{"compound": "BeAl6O10", "space_group": "P21/c", "method": "vdW-DF-cx", "volume [Å^3/atom]": 8.8}
{"compound": "spodumene (LiAlSi2O6)", "method": "HSE", "calculated energy gap [eV]": 7.54}
{"compound": "rock-salt SrSe", "space_group": "Fm-3m", "method": "r2SCAN+rVV10, at 300 K with vibrations", "volume [Å^3/atom]": 30.8, "expt.": "volume = 30.23 Å³/atom (diffraction)"}
{"compound": "B2 CsBr", "method": "PBE+D3", "longitudinal sound speed [km/s]": 2.44, "transverse speed of sound [km/s]": 1.41, "Debye temperature [K]": 136, "expt.": "longitudinal speed of sound = 2.491 km/s (CsCl type, single crystal, 286 K, Hill average of single-crystal constants, ultrasonic pulse), transverse speed of sound = 1.408 km/s (CsCl type, single crystal, 298 K, Hill average of single-crystal constants, ultrasonic pulse), Debye temperature = 151 K"}
{"compound": "theta-CuAl2", "space_group": "I4/mcm", "method": "GGA-PBE", "elastic stiffness constant C33 [GPa]": 175, "elastic stiffness constant C44 [GPa]": 26.5, "elastic stiffness constant C66 [GPa]": 41.9}
{"compound": "InCl3 (indium chloride)", "space_group": "C2/m", "method": "SCAN", "volume [Å^3/atom]": 27.5}
{"compound": "cubic Laves phase LuAl2", "space_group": "Fd-3m", "method": "PBE+D3", "lattice parameter a [angstrom]": 7.651, "expt.": "a = 7.742 Å (Cu2Mg type)"}
{"compound": "chalcopyrite ZnSnAs2", "method": "vdW-DF-cx", "elastic stiffness constant C33 [GPa]": 88.7, "elastic stiffness constant C44 [GPa]": 41.7, "elastic stiffness constant C66 [GPa]": 41.8}
{"compound": "Li(H2SeO3)(HSeO3)", "space_group": "Pc", "method": "revPBE", "remark": "it relaxed far from the starting structure", "E_form [eV/atom]": -0.94, "expt.": "formation enthalpy = -1371.7 kJ/mol (single crystal, 298.15 K, solution calorimetry)"}
{"compound": "Heusler Co2FeGe", "space_group": "Fm-3m", "system": "on the r2SCAN structure", "method": "RPA", "cohesive energy (Ec) [eV/atom]": 4.28}
{"compound": "rock-salt RbF", "space_group": "Fm-3m", "method": "HSEsol", "polycrystalline shear modulus G [GPa]": 15.0, "E (polycrystalline average) [GPa]": 38.6, "ν_iso": 0.289, "elastic stiffness constant C11 [GPa]": 63.0, "elastic stiffness constant C12 [GPa]": 14.2, "elastic stiffness constant C13 [GPa]": 14.2, "expt.": "shear modulus = 12.74 GPa (rock salt, single crystal, 300 K, Hill average from single-crystal constants, ultrasonic pulse), Young's modulus = 33.35 GPa (NaCl structure, polycrystal, 298 K, Voigt-Reuss-Hill average of single-crystal constants, from single-crystal elastic constants), Poisson's ratio = 0.299 (NaCl structure, polycrystal, 298 K, Voigt-Reuss-Hill average of single-crystal constants, from single-crystal elastic constants), C11 = 57 GPa (rock salt, single crystal), C12 = 13.95 GPa (NaCl structure, single crystal, 298 K, adiabatic, ultrasonic)"}
{"compound": "rock-salt AgF", "space_group": "Fm-3m", "method": "revPBE+D3", "lattice parameter a [angstrom]": 4.992, "expt.": "a = 4.92 Å (rocksalt, 298 K)"}
{"compound": "KF (potassium fluoride)", "space_group": "Fm-3m", "method": "revPBE+D3", "volume [Å^3/atom]": 19.8, "expt.": "volume = 19.11 Å³/atom (diffraction)"}
{"compound": "Th2S3 (thorium sulfide)", "space_group": "Pnma", "method": "OFR2", "volume [Å^3/atom]": 22.8, "expt.": "volume = 23.61 Å³/atom (diffraction)"}
{"compound": "Sr3Cr2O8", "space_group": "R-3m", "method": "HSEsol", "magnetic moment per atom [μB per atom]": 0.15, "expt.": "Sr3Cr2O8 (monoclinic, orbitally ordered, C2/c): saturation moment per atom = 0.1515 μB (single crystal, in a saturating field, 1.5 K, pulsed high-field magnetisation)"}
{"compound": "paratellurite (TeO2)", "method": "vdW-DF-cx", "E_form [eV/atom]": -1.08, "expt.": "formation enthalpy = -321.9 kJ/mol (selected average of published calorimetric and EMF values)"}
{"compound": "cubic La2O3", "space_group": "Ia-3", "method": "revPBE+D3", "calculated Eg (direct) [eV]": 3.86, "expt.": "La2O3 (C-form, Ia-3): optical gap = 5.6 eV (film, onset of strong absorption, UV absorption edge)"}
{"compound": "Co2Si (cobalt silicide)", "space_group": "Pnma", "method": "HSE", "E_form [eV/atom]": -0.21, "expt.": "formation enthalpy = -123 kJ/mol (give or take 0.021, at 298 K, by Knudsen effusion mass spectrometry)"}
{"compound": "SrCu2O2 (strontium copper oxide)", "space_group": "I41/amd", "method": "HSEsol", "E_form [eV/atom]": -1.49}
{"compound": "YAH (YAlO3)", "method": "rVV10", "calculated energy gap [eV]": 3.41}
{"compound": "TiFe", "space_group": "Pm-3m", "method": "BLYP", "longitudinal sound speed [km/s]": 6.71, "transverse speed of sound [km/s]": 3.61, "Debye temperature [K]": 500, "expt.": "Debye temperature = 529 K (CsCl type, Mossbauer lattice temperature from 78-295 K slope, bare Fe atom mass assumed, 57Fe Mossbauer recoil-free fraction)"}
{"compound": "akimotoite (MgSiO3)", "space_group": "R-3", "method": "vdW-DF3-opt2", "volume [Å^3/atom]": 8.9, "expt.": "volume = 8.75 Å³/atom (diffraction)"}
{"compound": "HgCl2", "space_group": "Pnma", "method": "GGA-PBEsol", "remark": "it relaxed far from the starting structure", "lattice parameter a [angstrom]": 13.700, "unit cell dimension b [angstrom]": 6.160, "c-axis lattice parameter [angstrom]": 3.995, "expt.": "a = 12.776, b = 5.986, c = 4.333 Å (on the paper's own axes)"}
{"compound": "CrCl2 (chromium chloride)", "space_group": "Pnnm", "method": "PBE+U", "μ_spin(Cr) [μ_B]": 3.45, "expt.": "ordered moment = 3.86 μB (distorted rutile, for Cr)"}
{"compound": "CsSmGeSe4", "space_group": "P212121", "method": "r2SCANh", "volume [Å^3/atom]": 32.1, "expt.": "volume = 31.04 Å³/atom (298 K, diffraction)"}
{"compound": "tetragonal scheelite BiVO4", "method": "optB88-vdW", "volume [Å^3/atom]": 12.9, "expt.": "BiVO4 (Pbcn): volume = 13.44 Å³/atom (diffraction)"}
{"compound": "B2 ScCu", "space_group": "Pm-3m", "method": "SCAN", "E_form [eV/atom]": -0.35}
{"compound": "GdAgGe (gadolinium silver germanide)", "space_group": "P-62m", "method": "BLYP", "volume [Å^3/atom]": 22.9, "expt.": "volume = 20.92 Å³/atom (diffraction)"}
{"compound": "C14 HfMn2", "method": "rev-vdW-DF2", "volume [Å^3/atom]": 13.8, "expt.": "volume = 14.79 Å³/atom (diffraction)"}
{"compound": "alpha-Sm", "method": "vdW-DF3-opt2", "remark": "4f moments left out", "magnetic moment per atom [μB per atom]": 0.00}
{"compound": "Li4GeS4", "space_group": "Pnma", "method": "rVV10", "lattice parameter a [angstrom]": 14.042, "unit cell dimension b [angstrom]": 7.737, "c-axis lattice parameter [angstrom]": 6.199, "expt.": "a = 14.034, b = 7.755, c = 6.15 Å (diffraction, on the paper's own axes)"}
{"compound": "PbO (lead oxide)", "space_group": "P4/nmm", "method": "HSE", "calculated energy gap [eV]": 2.59, "expt.": "band gap = 1.92 eV (α-PbO litharge, tetragonal)"}